At the DFT-PBEsol level, RuCo2Pd2Si10 (I4mm, no. 107) (at p = 12 GPa) shows a volume of 13.3 Å³/atom. At the DFT-PBE level, ScSi2TaO8 (I-4m2) (-2% uniaxial strain along [001]) shows a volume of 10.6 Å³/atom. At the DFT (LDA) level, PtAuNi2Si2 (P3m1, no. 156) (ε_biax = -0.5% in the (0001) plane) shows a lattice constant a of 3.816 Å, a lattice constant c of 6.387 Å, a density of 11.66 g/cm³, a mean distance to the nearest neighbour of 2.303 Å, a shortest distance from Ni to its first shell of neighbours of 2.173 Å and a longest distance from Ni to its first shell of neighbours of 2.893 Å. According to DFT-PBE, chalcopyrite CuGaSe2 (I-42d) has a volume of 22.8 Å³/atom. In the lab, it shows a volume of 21.76 Å³/atom (293 K, diffraction). At the DFT-PBEsol level, Y3LuO6 (R3, no. 146) (ε_biax = +2.4% in the (0001) plane) shows a mean electron effective mass of 0.45 m_e. According to DFT-PBEsol, SrYIr4C4 (F222, no. 22) (at p = 4 GPa) has a longest distance from Ir to its first shell of neighbours of 2.179 Å and a change in volume of -1.821 %. At the DFT-PBEsol level, HfNb3N4 (R-3m) (at 6 GPa) shows a change in volume of -1.798 %. At the PET-MAD-S 1.6 (machine-learned potential) level, ZrO2 (P4_2/nmc, no. 137) (ε_biax = +3% in the (001) plane) shows an energy relative to the unstrained cell of 33.76 meV/atom and a mean in-plane stress, positive in tension of 15.27 GPa. According to DFT-PBEsol, a two-dimensional (2D) nanosheet of ScGeBiS4 has a calculated band gap of 1.15 eV. At the PBEsol+D3 level, ordered Mg0.25Zn0.75O (P3m1, no. 156) (+1% biaxial strain parallel to (0001), zero out-of-plane strain) shows a calculated smallest direct gap of 1.295 eV. In experiments on Mg0.25Zn0.75O (alloy, P63mc), the band gap is 3.83 eV (film, optical absorption). At the DFT (LDA) level, ordered Sc0.5In0.5N (P4/mmm, no. 123) shows a mean electron effective mass of 0.09 m_e. According to HSE06@PBE, a two-dimensional (2D) nanosheet of Pt3GeSe4 (remark: doubtful: the step to a band edge, which was taken from another method's bands, may not hold here) has a calculated band gap of 0.85 eV. At the DFT-PBE level, Ti2InC MAX phase (uniaxially strained by +2.25% along [11-20], zero transverse strain) shows a density of states within about 0.2 eV of the Fermi level of 0.315 states/eV per atom, an energy relative to the unstrained cell of 6.579 meV/atom and a uniaxial stress, positive in tension of 5.989 GPa. At the PW91 level, ZnAl2S4 (Fd-3m) shows a volume of 18.3 Å³/atom. In the lab, it shows a volume of 17.88 Å³/atom (diffraction). According to DFT-PBE, ordered Mg0.5Cd0.5In2O4 (F-43m, no. 216) has a calculated band gap of 1.42 eV. According to PET-MAD-S 1.6 (machine-learned potential), Ta3Ru2 (P4/mmm, no. 123) (ε_biax = +0.5% in the (100) plane) has an energy relative to the unstrained cell of 0.493 meV/atom and a mean in-plane stress, positive in tension of 0.931 GPa. At the SCAN level, a two-dimensional (2D) nanosheet of SnZnS2 (remark: doubtful) shows an electron affinity of 4.28 eV. At the DFT-PBEsol level, ordered Ge0.5Si0.5O2 (P2_1/c, no. 14) ([010] axis strained uniaxially by -0.5%) shows a volume of 8.6 Å³/atom. At the DFT-PBE level, ScBa2NbO6 (P4/mmm, no. 123) shows a volume of 14.3 Å³/atom. At the rev-vdW-DF2 level, MnNiCl2I2 (Cm, no. 8) shows a shortest distance from Mn to its first shell of neighbours of 2.492 Å and a longest distance from Mn to its first shell of neighbours of 2.530 Å. At the DFT-PBEsol level, ordered CeTe0.5S0.5 (P4/mmm, no. 123) (ε_biax = +1% in the (100) plane) shows a lattice constant c of 6.025 Å, a density of 6.815 g/cm³, a mean distance to the nearest neighbour of 2.983 Å, a shortest distance from S to its first shell of neighbours of 2.983 Å, a longest distance from S to its first shell of neighbours of 3.013 Å and a strain normal to the (100) plane of -0.736 %. According to HSE06@PBE, a two-dimensional (2D) nanosheet of AgP2BiSe6 (isotropic in-plane strain of +3%) has an electron affinity of 4.14 eV. At the rVV10 level, SrSnBr4 (P4/nmm) (at 4 GPa) shows a calculated smallest direct gap of 2.348 eV. At the DFT-PBE level, ordered ZnS0.5Se0.5 (P3m1, no. 156) ([11-20] axis strained uniaxially by +1%) shows a lowest optical phonon at the zone centre (negative if imaginary) of 60.38 cm⁻¹. According to DFT-r2SCAN, Nb3Si (Pm-3m) has a density of states within about 0.2 eV of the Fermi level of 0.903 states/eV per atom and a mean Fermi velocity of 3.123 10⁵ m/s. At the DFT-PBEsol level, SnPbSi14 (P-42m) (remark: without LO-TO splitting) shows a highest zone-center phonon frequency of 460 cm-1. According to PBE0@PBE, a two-dimensional (2D) nanosheet of WSe2 (constrained to the WS2 lattice) has an electron affinity of 2.95 eV. At the PET-OMat-S (machine-learned potential) level, YCd3 (Fm-3m) (at 4 GPa) shows a volume of 21.8 Å³/atom. In the lab, YCd3 (Fm-3m) at ambient pressure shows a volume of 25.45 Å³/atom (diffraction). At the DFT-r2SCAN level, a sheet of HfSTe (+0.5% biaxial strain in its plane) shows an electron affinity of 4.58 eV. According to EAM (force field), Fe3Co2Pd5 (C2/m, no. 12) (ε_biax = +0.8% in the (100) plane) has an energy relative to the unstrained cell of 1.575 meV/atom and a mean in-plane stress, positive in tension of 2.368 GPa. At the DFT-r2SCAN level, PbAl2SnO6 (I-42m, no. 121) shows a mean electron effective mass of 0.68 m_e. According to PET-OMat-S (machine-learned potential), ordered In0.75Ga0.25As (Amm2, no. 38) has a bulk modulus of 50 GPa.